First-principles data

r2SCAN-L predicts that BrClGe$_{3}$S$_{2}$ (space group Cm, monoclinic) has a hole mass (harmonic mean over directions) of 0.210 m_e.
DFT-r2SCAN gives Fr2SbIBr4 (space group I4mm) (remark: doubtful) a hole mass (harmonic mean over directions) of 2.647 m_e.
DFT-r2SCAN predicts that ordered Ga$_{0.5}$Al$_{0.5}$Sb (space group Pmm2, orthorhombic) has a hole mass (harmonic mean over directions) of 0.131 m_e, a shear modulus (Hill average) of 33.48 GPa, a Young's modulus (Hill average) of 83.46 GPa, a Poisson's ratio (Hill average) of 0.246 and a Vickers hardness (empirical estimate) of 5.056 GPa. When Ga0.5Al0.5Sb (alloy, F-43m) is measured, the Knoop hardness is 335 kgf/mm² (polycrystal).
DFT-r2SCAN predicts that Li$_{3}$O$_{4}$Sb (space group P$\bar{4}$3n, cubic) (remark: doubtful) has a hole mass (harmonic mean over directions) of 1.681 m_e.
GLLB-SC gives Hf$_{3}$SSe$_{5}$ (space group P3m1, trigonal) a hole mass (harmonic mean over directions) of 0.312 m_e.
AK13 predicts that TiIrZnAl (space group F-43m) has a hole mass (harmonic mean over directions) of 0.667 m_e.
rVV10 predicts that LuGeTe3 (space group P-31m) has a hole mass (harmonic mean over directions) of 0.275 m_e.
SCAN gives Br$_{2}$ILi (space group P6$_{3}$/mmc, hexagonal) a hole mass (harmonic mean over directions) of 1.113 m_e.
DFT-PBEsol gives Al$_{3}$N$_{2}$P (space group P31m, trigonal) a hole mass (harmonic mean over directions) of 0.582 m_e, a shear modulus (Hill average) of 74.82 GPa, a Young's modulus (Hill average) of 190.9 GPa, an elastic constant C11 of 249.7 GPa and an elastic constant C12 of 95.70 GPa.
DFT-PBEsol gives BaAl2S2Se2 (space group Cccm) a hole mass (harmonic mean over directions) of 0.673 m_e, a shear modulus (Hill average) of 19.29 GPa, a Young's modulus (Hill average) of 48.62 GPa, a Poisson's ratio (Hill average) of 0.260 and a longitudinal speed of sound in a polycrystal of 4.010 km/s.
DFT-PBEsol predicts that O$_{4}$SrY$_{2}$ (space group Fd$\bar{3}$m, cubic) has a hole mass (harmonic mean over directions) of 1.479 m_e, a shear modulus (Hill average) of 41.10 GPa, a Young's modulus (Hill average) of 110.3 GPa, an elastic constant C11 of 150.6 GPa and an elastic constant C12 of 99.55 GPa. Experiment gives O4SrY2 (CaFe2O4 type, orthorhombic, Pnma) a Young's modulus of 162 GPa (ceramic, 298 K, about 99% dense, ultrasonic pulse-echo). Experiment gives O4SrY2 (Pnma) a shear modulus of 64 GPa (polycrystal, 99% dense, ultrasonic pulse-echo).
rev-vdW-DF2 gives Ba4ZnCdAs4 (space group Cm) a hole mass (harmonic mean over directions) of 0.212 m_e.